DFT results

Formula & Symmetry & Theory & Remark & Result & experiment \\
\hline
CrTiHfN3 & Imm2 & WC & - & mean density of states in a window of roughly ±0.4 eV centred on EF 0.377 states/eV per atom; DOS spin polarization near EF -9.24 %; max. atomic spin moment ms 2.355 Bohr magnetons & - \\
CaCuGe & P6₃/mmc, No. 194 & DFT (LDA) & doubtful: it relaxed to a cell whose proportions differ from the given one's by over 8% & ΔHf -0.45 eV/atom & - \\
RbCsY2Se4 & P-6m2 & DFT (PBEsol) & - & lowest zone-centre optic mode frequency (negative when imaginary) 36.36 1/cm; ε∞ (isotropic average) 5.747; polarization-averaged long-wavelength refractive index 2.397; refractive index difference ne − no -0.238 & - \\
SnSe & P6₃mc, No. 186 & vdW-DF3-opt2 & - & volume per atom 29.0 Å³/atom & SnSe (Fm-3m): volume 27.27 Å³/atom (diffraction) \\